crystal; space group; case; theory; result; observed
CdSiPSb; I212121, no. 24; in the CdSiPAs lattice; DFT-r2SCAN; calculated smallest direct gap 0.746 eV; -
MoNb2Si2; P4/mbm, no. 127; -; DFT-r2SCAN; phonon-limited resistivity at 300 K 41.0 μΩ cm; -
Pt8NiPd; P4/m; -0.8% biaxial strain in the (001) plane; DFT-HSE06; "density of states within about 0.2 eV of the Fermi level 0.503 states/eV per atom; spin polarisation near the Fermi level -38.03 %; largest spin moment on one atom 1.460 μB"; -
thortveitite (Sc2Si2O7); C2/m, no. 12; biaxially strained by +1.5% in the (100) plane; DD-RSH-CAM; calculated smallest direct gap 8.870 eV; -
Rb5Li3O4; P-43m; -; DFT-PBEsol; "hole mass (harmonic mean over directions) 4.188 m_e; highest zone-centre vibration of the computed cell 372.9 cm⁻¹"; -
Pt4GeSi; P4/mmm; -; AM05; volume 15.8 Å³ per atom; -
zinc-blende MgSe; F-43m; -; DD-r2SCANH; calculated smallest direct gap 4.586 eV; band gap 4.05 eV (zinc blende, 300 K)
AuZn; P4/nmm; on the lattice of AuAl; DFT-HSE06; density of states within about 0.4 eV of the Fermi level 0.297 states/eV per atom; -
Zn6S5O; Pm, no. 6; -; DFT-PBEsol; calculated band gap 0.91 eV; -
InGaO3; Cmc21, no. 36; +0.75% strain applied along the [100] axis; r2SCAN+D3(BJ); "longest distance from Ga to its first shell of neighbours 1.965 Å; mean transverse strain -0.393 %"; -
W3TaRh2; Fmm2, no. 42; -; PET-MAD-S 1.6 (machine-learned potential); bulk modulus 261 GPa; -
CuAu-type In0.5Ga0.5P; -; +1% strain applied along the [001] axis; rVV10; "energy relative to the unstrained cell 0.497 meV/atom; uniaxial stress, positive in tension 0.713 GPa"; -
glaserite-type K3YV2O8; -; -; PET-MAD-S 1.6+D3(BJ) (machine-learned potential); volume 16.0 Å³ per atom; volume 16.37 Å³/atom (293 K, diffraction)
CoCuAl5; Cm, no. 8; -; SCAN; density of states within about 0.2 eV of the Fermi level 0.408 states/eV per atom; -
wurtzite GaN; P63mc; +2.25% shear strain between [1-100] and [11-20]; DFT-PBEsol; calculated smallest direct gap 1.831 eV; unstrained GaN (P63mc): band gap 3.5 eV (bulk)
ordered K1.5Na0.5WO4; P-3m1, no. 164; -; evGW0@r2SCAN; calculated band gap 7.44 eV; -